Computed values

When a (11-20)-oriented trigonal YAgSe$_2$ surface in P-3m1, no. 164 (12.1 Å film) is calculated with optB88-vdW, the electron affinity is 3.92 eV.
When molybdenum on the phosphorus site in chalcopyrite-type CuPN$_2$ (10% Mo) is calculated with r²SCAN, the lattice constant a is 4.461 Å, the lattice constant c is 7.915 Å, the mean distance from the doped site to its 4 nearest neighbours is 1.934 Å and the change in volume per atom is 2.898 %.
When a (11-20)-oriented rhombohedral Co$_4$NiCu$_2$ surface in R3m, no. 160 (4.9 Å film) is calculated with r²SCAN, the density of states within about 0.2 eV of the Fermi level is 0.691 states/eV per atom and the largest spin moment on one atom is 2.127 μB.
When the (10-10) surface of BaZrPd2Sb2 in P-3m1 (11.8 Å film) is calculated with HSE06, the work function is 4.12 eV.
We ran r2SCAN+rVV10 on monoclinic Hf$_2$Fe$_2$Cu in C2/c, no. 15 and found that its density of states within about 0.4 eV of the Fermi level is 0.933 states/eV per atom.
In experiments on UAu2 (P6/mmm), the ordered moment is 1 μB (for U, 2 K, magnetometry and neutron diffraction). We ran GAM on hexagonal UAu$_2$ in P6/mmm, no. 191 (remark: not the ground state) and found that its density of states within about 0.2 eV of the Fermi level is 1.788 states/eV per atom, its mean Fermi velocity is 2.002 10⁵ m/s, its spin polarisation near the Fermi level is 57.24 % and its largest spin moment on one atom is 2.970 μB.
When cobalt on the iridium site (site 2 of 2) in orthorhombic Mg$_2$Ir$_3$Zn$_3$ in Amm2, no. 38 (1 in 9) is calculated with r²SCAN, the lattice constant a is 2.834 Å, the lattice constant b is 11.91 Å and the lattice constant c is 7.032 Å.
We ran HSE06 on a neutral scandium-on-nickel antisite in tetragonal ScNi$_2$Au in P4/mmm, no. 123 (32-atom cell) (remark: doubtful) and found that its density of states within about 0.4 eV of the Fermi level is 0.270 states/eV per atom.
We ran WC on orthorhombic Ti$_5$C$_2$N$_3$ in Immm, no. 71 (remark: doubtful: it includes the strain energy of another functional's geometry) and found that its formation energy is -1.72 eV per atom.
We ran HSE06 on a (001)-oriented monoclinic Sn$_3$AsTe$_2$ surface in C2/m, no. 12 (6.6 Å film) (remark: doubtful: it includes the strain energy of another functional's geometry) and found that its surface energy is 0.26 J/m².
We ran PBEsol on a (001) film of Ti$_3$SiC (about 12 Å thick (on the ordered crystal's own axes)) and found that its density of states within about 0.2 eV of the Fermi level is 0.855 states/eV per atom.
When tungsten on the indium site in pyrochlore-type indium disilicate (1 in 8) is calculated with DD-r2SCANH (remark: doubtful: the moment doesn't fit the electron count, so bands are partly filled on this k-mesh), the calculated widest gap near the Fermi level is 2.321 eV, the calculated gap between filled and empty levels is 0.000 eV, the net spin moment of the cell is 1.5 μB and the largest spin moment on one atom is 1.257 μB.
We ran MACE-MPA-0+D3(BJ) (machine-learned potential) on rhombohedral Hf$_4$TeSe$_3$H$_4$I$_4$ in R3m, no. 160 and found that its elastic constant C44 is 8.83 GPa, its highest zone-centre vibration of the computed cell is 1123 cm⁻¹, its energy of mixing from HfTeHI and HfSeHI in the R3m structure is 3.997 meV/atom and its Poisson's ratio (Hill average) is 0.250.
We ran HSE12 on a Br2Cl4Cs2Ir(100) slab in I4/mmm, no. 139 (7.4 Å film) (remark: doubtful: this k-mesh is coarse for a metal) and found that its electron affinity is 5.53 eV.
We ran r²SCAN on a (110)-oriented orthorhombic Ta$_2$CN surface in Cmc2$_1$, no. 36 (8.2 Å film) and found that its surface energy is 2.91 J/m².
When a neutral native strontium interstitial in rhombohedral Sr$_3$Rh$_2$Zn in R-3c, no. 167 (24-atom cell) is calculated with r2SCAN+SOC (remark: doubtful: the average over energy may be far from the value at the Fermi level itself, and can even change the other way), the density of states within about 0.4 eV of the Fermi level is 0.460 states/eV per atom.